Computed values

Crystal & Symmetry & Case & Functional & Result & observed \\
\hline
BeSiAsP & Cc, No. 9 & - & DFT-r2SCAN & magnetic moment per atom 0.00 Bohr magnetons per atom & - \\
RbScO$_2$ & P6$_3$/mmc, No. 194 & - & DFT-r2SCAN & volume 14.6 Å³ per atom & volume 14.63 Å³/atom (diffraction) \\
scheelite-type LuLF & - & (213)-oriented surface & DFT-r2SCAN & surface energy per unit area 0.70 J/m^2 & - \\
gadolinium molybdate & C2/c, No. 15 & - & r2SCAN+U+rVV10 & B$_0$ 81 GPa & - \\